Formula & Symmetry & Case & Functional & Remark & Result & observed \\
\hline
C₇Ta₄Ti₂W & #8 & (001) plane strained biaxially by -0.8% & GGA-PBE & - & volume 10.7 Å³ per atom & - \\
Mo₂Se₈TaW & #156 & (0001) plane strained biaxially by +2% & GFN1-xTB (tight binding) & - & volume 20.0 Å³ per atom & - \\
HfO₆Pb₂Zr & #123 & using the Pb₂ZrTiO₆ cell parameters & MACE-MPA-0 (machine-learned potential) & - & elastic stiffness c44 66.87 GPa; VRH Poisson's ratio 0.315; polycrystalline longitudinal elastic wave velocity v_l 5.967 km/s; transverse wave speed c_T in a polycrystalline solid 3.100 km/s; Debye characteristic temperature from elastic data 431.7 K & - \\
Sc2SSe2 & P-6m2 & - & GGA-PBE & - & volume 25.4 Å³ per atom & - \\
h-BN & P63/mmc & +3% uniaxial strain along [1-100] & GFN1-xTB (tight binding) & - & E(ε) − E(0) 19.19 meV per atom; axial stress under uniaxial loading (tensile positive) 22.09 GPa & - \\
Hf₃N₇RuZr₃ & #107 & - & GGA-PBE & - & density 10.23 g/cm3; average nearest-neighbor distance ⟨d_NN⟩ 2.216 Å; unit cell dimension a 3.216 Å; cell parameter along the c axis 31.64 Å; mean distance d_avg of the 6 nearest atoms from the Ru site 2.258 Å & - \\
GaS & - & sheet, -1.5% biaxial strain in its plane & GGA-PBEsol & - & E(ε) − E(0) 4.341 meV per atom; mean normal membrane stress (tension positive) -1.714 N/m & - \\
C₅Si₃ & - & ultrathin sheet, biaxially strained in plane by -1.6% & HSE06@PBE & doubtful & ionization potential (IP) 5.32 eV & - \\
CoMnNi₆ & #123 & - & MACE-MPA-0 (machine-learned potential) & - & volume 11.2 Å³ per atom & - \\
InAl3O6 & Cm & +0.8% biaxial strain in the (001) plane & GGA-PBEsol & - & E(ε) − E(0) 0.513 meV per atom; average in-plane stress (σ_xx + σ_yy)/2 (tensile > 0) 1.277 GPa & - \\
rocksalt HgTe & #225 & - & optB88-vdW & - & density of states within about 0.2 eV of the Fermi energy 0.616 states/eV per atom; Fermi-surface average of v_F 6.867 10⁵ m/s; Hill-averaged shear modulus G_H 15.76 GPa; E_Hill 42.90 GPa; energy relative to wurtzite 20.99 meV per atom; VRH Poisson's ratio 0.361 & HgTe (F-43m): shear modulus = 14.7 GPa, Young's modulus = 39.4 GPa (290 K, Hill average from single-crystal stiffnesses), Poisson's ratio = 0.344 (isotropic average of measured elastic constants) \\
In2GaAlN4 & P3m1 & -2.4% uniaxial strain along [0001] & PET-MAD-S 1.6+D3(BJ) (machine-learned potential) & - & volume 12.9 Å³ per atom & - \\
BrClFe & - & ultrathin sheet, using the CuBrCl cell parameters & GGA-PBEsol & - & net magnetization 1.33 μB/atom & - \\
Ge2Sb2O5 & P-3m1 & - & LAK & - & density of states within about 0.2 eV of the Fermi energy 0.073 states/eV per atom & - \\
Ba2H3NO6 & P-62m & - & GGA-PBEsol & - & volume 13.0 Å³ per atom & volume = 13.09 Å³/atom (150 K, diffraction) \\
PdTe₂ & #205 & - & r2SCAN+rVV10 & - & lowest zone-center optical phonon frequency (negative if imaginary) 62.04 1/cm & - \\
Ge₅P₈Si & #6 & - & GGA-PBE & - & E_form 0.20 eV atom⁻¹ & - \\
RuBi2FeO6 & R3 & - & PET-OMat-S (machine-learned potential) & - & lowest zone-center optical phonon frequency (negative if imaginary) 84.34 1/cm & - \\
In2NAs & P-4m2 & - & PET-OMAD-S (machine-learned potential) & - & lowest zone-center optical phonon frequency (negative if imaginary) 77.83 1/cm & - \\
Si₄TaTi₂Zr & #47 & at 8 GPa & GGA-PBEsol & - & density of states within about 0.2 eV of the Fermi energy 0.497 states/eV per atom & - \\
InO₃Sc & #12 & - & RPBE & doubtful: it includes the strain energy of another functional's geometry & E_form -2.38 eV atom⁻¹ & - \\
Hf₂N₄TiZr & #65 & at 8 GPa & GGA-PBEsol & - & longest N bond length in the first coordination shell 2.257 Å; volume change -2.635 % & - \\
AlAsGaSb & #160 & (0001) plane strained biaxially by -1% & GGA-PBE & - & unit cell dimension a 4.181 Å; cell parameter along the c axis 20.86 Å; density 4.629 g/cm3; average nearest-neighbor distance ⟨d_NN⟩ 2.537 Å; min. Sb–1NN distance 2.612 Å; longest Sb bond length in the first coordination shell 2.690 Å & - \\
BaSrCuO3 & Imm2 & -1.5% biaxial strain in the (001) plane & GGA-PBEsol & - & volume 15.4 Å³ per atom & - \\
O₄ScTa & #115 & - & r²SCAN & doubtful: it includes the strain energy of another functional's geometry & E_form -3.36 eV atom⁻¹ & - \\
Ga₃SSe₂ & #8 & - & PET-OMAD-S+D3(BJ) (machine-learned potential) & - & E_form -0.59 eV atom⁻¹ & - \\
C₂Cd₃Te₂Zn₃ & #35 & (001) plane strained biaxially by +2.4% & PET-OMAD-S (machine-learned potential) & - & volume 20.0 Å³ per atom & - \\
BaSrZr2O6 & P4/mmm & +6.75% shear strain between [100] and [001] & GGA-PBE & doubtful & directionally averaged hole effective mass (harmonic mean) 1.227 m₀ & - \\
Co₂Ni₄Pd & #166 & (0001) plane strained biaxially by +2.4% & EAM (force field) & - & volume 12.0 Å³ per atom & - \\
Ni4Ti3Al & Im-3m & - & GGA-PBEsol & - & E_form -0.44 eV atom⁻¹ & - \\
CuSn₃ & #194 & - & PET-OMat-S (machine-learned potential) & - & volume 25.1 Å³ per atom & - \\
PtNiGe3 & P3m1 & - & GGA-PBE & doubtful: it includes the strain energy of another functional's geometry & E_form -0.13 eV atom⁻¹ & - \\